Q: What does hybrid DFT (HSE06) give for tetragonal copper(I) tetraiodomercurate(II)?
A: The computed band gap is 1.70 eV.
As measured, Cu2HgI4 (I-42m) has a band gap of 1.96 eV (film, optical measurement).

Q: What does HSE06@PBE give for the CuPt-ordered GaAlAs2(11-20) surface (space group R3m, no. 160) (4.0 Å film)?
A: The computed band gap is 2.38 eV.

Q: What does DFT (r2SCAN) give for TiV3O8 (space group Immm, no. 71)?
A: The computed band gap is 0.00 eV.

Q: What does r²SCAN+D4 give for ZnSe (space group P4/nmm)?
A: The computed band gap is 2.12 eV.
As measured, ZnSe (F-43m) has a band gap of 2.8 eV (0 K).

Q: What does DFT (r2SCAN) give for the Ge2SiC(11-20) surface (space group P3m1, no. 156) (7.0 Å film)?
A: The computed band gap is 0.34 eV.

Task: estimate the DFT (PBE) result for the Li4Cl3Br(11-20) surface (space group R-3m, no. 166) (9.3 Å film).
Answer: computed band gap 4.58 eV

Q: What does DFT (PBE) give for a sheet of SnSiTe (space group P4/nmm) (2 layers)?
A: The computed band gap is 0.00 eV.

Q: What does DFT (PBE) give for the CoPtCu(11-20) surface (space group P3m1, no. 156) (4.0 Å film)?
A: The computed band gap is 0.00 eV.

Task: estimate the PW91 result for BaCuCoAs2 (space group I-4m2).
Answer: computed band gap 0.00 eV

Q: What does optB88-vdW give for the BaHfSbBi(11-20) surface (space group R3m, no. 160) (4.4 Å film)?
A: The computed band gap is 0.80 eV.

Task: estimate the PBE+D3 result for MgCdF4 (space group Cmmm, no. 65).
Answer: computed band gap 4.20 eV

Q: What does DFT-LDA give for the rock-salt magnesium oxide(001) surface (4.2 Å film)?
A: The computed band gap is 3.36 eV.
As measured, bulk MgO (Fm-3m) has a band gap of 7.77 eV.

Task: estimate the DFT (PBEsol) result for the Mo6C5(110) surface (space group C2/m, no. 12) (13.2 Å film).
Answer: computed band gap 0.00 eV

Task: estimate the DFT-LDA result for BaSrZr2O6 (space group P4/mmm, no. 123).
Answer: computed band gap 3.19 eV

Task: estimate the DFT (PBE) result for the Pd2GeSi(010) surface (space group Pmc21, no. 26) (18.5 Å film).
Answer: computed band gap 0.00 eV

Q: What does HSE06@PBE give for Ca2MgWO6 (space group P21/c)?
A: The computed band gap is 5.20 eV.

Task: estimate the PBE0 result for rock-salt PbSe (space group Fm-3m).
Answer: computed band gap 1.62 eV
In experiments on it, the band gap is 0.28 eV (cubic).

Q: What does DFT (r2SCAN) give for the B20 chromium monosilicide(001) surface (4.5 Å film) (remark: doubtful)?
A: The computed band gap is 0.00 eV.
Measurements on bulk CrSi (P213) find a band gap of 0 eV (metallic, no gap).

Q: What does PBE0@PBE give for an ultrathin sheet of CdTeMoO6 (space group P-421m, no. 113) (1 layer)?
A: The computed band gap is 5.46 eV.
Experimentally, bulk CdTeMoO6 (tetragonal, P-421m) has a band gap of 3.59 eV.

Q: What does hybrid DFT (HSE06) give for Cd2SSe (space group P3m1)?
A: The computed band gap is 1.79 eV.

Q: What does DFT (PBE) give for the W2MoSi6(110) surface (space group Fmmm, no. 69) (3.9 Å film)?
A: The computed band gap is 0.00 eV.

Task: estimate the GLLB-SC result for Mg3ZnTe4 (space group P-43m, no. 215).
Answer: computed band gap 3.11 eV

Q: What does DFT (PBE) give for the tetragonal lanthanum dicarbide(001) surface (space group I4/mmm, no. 139) (6.6 Å film)?
A: The computed band gap is 0.00 eV.
In the lab, bulk LaC2 (tI6 (CaC2 type), I4/mmm) shows a band gap of 0 eV (a metal, no gap).

Q: What does WC give for Sr2H2BrCl (space group P4mm, no. 99)?
A: The computed band gap is 3.93 eV.

Task: estimate the HSE06@PBE result for phenacite-type germanium nitride.
Answer: computed band gap 3.60 eV

Q: What does DFT-LDA give for a sheet of Sb2Se3 (space group Pnma) (2 layers)?
A: The computed band gap is 0.64 eV.
Experimentally, bulk Sb2Se3 (Pnma) has a band gap of 1.2 eV (300 K).

Q: What does DFT (PBE) give for the WMo2AlN4(010) surface (space group Cm, no. 8) (6.2 Å film) (remark: doubtful: the gap is so narrow that the bands may be crossed or inverted)?
A: The computed band gap is 0.11 eV.

Q: What does WC give for the B2 nickel monoaluminide(110) surface (space group Pm-3m, no. 221) (8.2 Å film)?
A: The computed band gap is 0.00 eV.
As measured, bulk NiAl (CsCl structure, Pm-3m) has a band gap of 0 eV (metallic, no gap).

Q: What does DFT-LDA give for AlB2P3 (space group Cmc21, no. 36)?
A: The computed band gap is 1.03 eV.

Task: estimate the r²SCAN+rVV10 result for the WAs(10-10) surface (space group P63mc, no. 186) (10.5 Å film).
Answer: computed band gap 0.00 eV

Task: estimate the PBE0@PBE result for the epsilon-indium sulfide(0001) surface (8.9 Å film).
Answer: computed band gap 3.37 eV
Experimentally, bulk In2S3 (β, I41/amd) has a band gap of 2.0 eV.

Task: estimate the WC result for NaSrAs (space group P-62m, no. 189).
Answer: computed band gap 0.93 eV